First-principles data

## monoclinic CN5Ti6 [P2/m], uniaxial [010] strain of +3%
GFN1-xTB (tight binding) results
strain energy: 7.419 meV per atom
σ_uniaxial (tensile > 0): 7.624 GPa

## tetragonal Bi2Te [P4/nmm]
PBEsol+D3(BJ) results
D(E) averaged from about 0.2 eV below to about 0.2 eV above EF: 0.592 states/eV per atom

## tetragonal CaMgP4Zr2 [P4/mmm]
MACE-MPA-0 (machine-learned potential) results
lowest zone-center optical phonon frequency (negative if imaginary): 64.73 cm⁻¹

## rhombohedral S4TaW [R3m]
PBE+D3(BJ) results
density ρ: 7.624 g/cm^3
mean nearest-neighbour distance: 2.435 Å
cell length a: 3.230 Å
unit cell dimension c: 35.65 Å
mean distance between the tantalum site and the 6 closest atoms: 2.450 Å

## hexagonal close-packed Re, uniaxial [1-100] strain of -1.6%
PET-OMat-S (machine-learned potential) results
remark: without LO-TO splitting
highest Γ-point phonon frequency: 114 cm⁻¹

## monoclinic AlBGa2P4 [Cm]
DFT-r2SCAN results
volume per atom: 18.0 Å3/atom

## cubic ordered Rb0.5K0.5Au [Fm-3m]
DFT-PBE results
remark: without LO-TO splitting
highest Γ-point phonon frequency: 92 cm⁻¹

## InN
optB88-vdW results
remark: doubtful
G_Hill: 51.42 GPa
E_VRH: 135.6 GPa
C11: 199.4 GPa
C12: 97.42 GPa
C13: 78.10 GPa
C33: 211.7 GPa
lab value: C12 = 104 GPa (wurtzite, 300 K); InN (P63mc): C11 = 225 GPa (film, grazing-incidence inelastic x-ray scattering), C13 = 108 GPa (film, grazing-incidence inelastic x-ray scattering), C33 = 265 GPa (film, grazing-incidence inelastic x-ray scattering)

## monoclinic Ge3SSe3Sn [Pm], uniaxial [010] strain of +2.4%
GW (G₀W₀@PBE) results
theoretical electronic band gap: 1.00 eV

## tetragonal SbSmTe [P4/nmm], (110) in-plane biaxial strain of +3%
DFT-PBE results
volume per atom: 31.9 Å3/atom

## orthorhombic Al2As5B2Ga [Imm2]
DFT-r2SCAN results
orientationally averaged effective hole mass (harmonic average): 0.250 m0

## VWN2 [Pmm2], +2.4% biaxial strain in the (001) plane
WC results
D(E) averaged from about 0.2 eV below to about 0.2 eV above EF: 0.491 states/eV per atom

## orthorhombic Co12NbTi3 [Cmmm], (010) in-plane biaxial strain of -2.25%
DFT-PBEsol results
volume per atom: 10.7 Å3/atom

## cubic Ag3Sb [Pm-3m]
DFT-PBE results
compression modulus: 79 GPa

## RuCuZn4 [P6/mmm]
SevenNet-0 (machine-learned potential) results
volume per atom: 13.8 Å3/atom

## B2 CoFe [Pm-3m]
DFT-r2SCAN results
D(E) averaged from about 0.2 eV below to about 0.2 eV above EF: 0.363 states/eV per atom
spin polarization near EF: -23.84 %
maximum local spin moment: 3.044 Bohr magnetons
lab value: ordered moment = 2.9 μB (for Fe)

## orthorhombic Ba3HfO9Ti2 [Pmm2], uniaxial [010] strain of +1.6%
DFT-PBE results
average electron effective mass: 0.83 m0

## YBaCuFeO5 [P4mm], -1.5% biaxial strain in the (001) plane
DFT-PBEsol results
remark: doubtful
spin polarization near EF: -24.07 %

## orthorhombic AgCa2Pb [Amm2]
revPBE+D3(BJ) results
D(E) averaged from about 0.2 eV below to about 0.2 eV above EF: 0.454 states/eV per atom
average band velocity magnitude at EF: 4.429 10⁵ m/s

## rutile F2Mg [P42/mnm]
revPBE+D3(BJ) results
heat of formation: -3.42 eV per atom
lab value: formation enthalpy = -264.9 kcal/mol (298 K)

## Laves phase Bi2Cs, with the lattice vectors of RbBi2
DFT-r2SCAN results
remark: doubtful: the k-mesh, or the interpolation on it, may be too coarse
D(E) averaged from about 0.2 eV below to about 0.2 eV above EF: 0.706 states/eV per atom

## simple cubic Sb
DFT-PBEsol results
volume per atom: 28.5 Å3/atom
lab value: volume = 31.55 Å³/atom (diffraction)

## orthorhombic AsBCrFe [Pmn21]
DFT-PBE results
density ρ: 7.032 g/cm^3
mean nearest-neighbour distance: 2.119 Å
cell length a: 3.021 Å
lattice parameter b: 6.206 Å
unit cell dimension c: 4.877 Å
mean distance between the arsenic site and the 9 closest atoms: 2.526 Å

## monoclinic NbO8TiZr2 [C2/m]
DFT-PBEsol results
density ρ: 5.244 g/cm^3
mean nearest-neighbour distance: 2.019 Å
cell length a: 9.564 Å
lattice parameter b: 6.252 Å
unit cell dimension c: 4.779 Å
conventional unit cell angle β: 90.56 degrees

## Sr2ZrRuO6 [C2/m], -0.75% uniaxial strain along [100]
DFT-PBEsol results
maximum first-shell bond length around ruthenium: 1.974 Å
mean ε_trans: 0.235 %

## tetragonal ordered Ta0.5Nb0.5C [P4/mmm]
AM05 results
heat of formation: -0.67 eV per atom

## spinel-type LiNiO2
DFT-PBEsol results
volume per atom: 8.3 Å3/atom

## Sc4Cr6RuGe6 [I4mm]
DFT-PBE results
cell length a: 8.193 Å
unit cell dimension c: 8.156 Å

## rhombohedral ordered Sn0.25Ge0.75O2 [R-3]
rigid-ion Morse (force field) results
volume per atom: 9.5 Å3/atom

## orthorhombic CdO4SnZn [Pmma]
r2SCAN+rVV10 results
remark: doubtful: it includes the strain energy of another functional's geometry
heat of formation: -1.70 eV per atom

## ε-InSe [P-6m2], (0001) in-plane biaxial strain of -3%
r2SCAN+rVV10 results
theoretical minimum vertical band gap: 1.270 eV
lab value: unstrained InSe (P-6m2): band gap = 1.31 eV (4 K, near-band-edge photoluminescence peak)

## monoclinic ordered In0.5Al1.5Se3 [Cm]
DFT-PBEsol results
remark: doubtful
orientationally averaged effective hole mass (harmonic average): 1.241 m0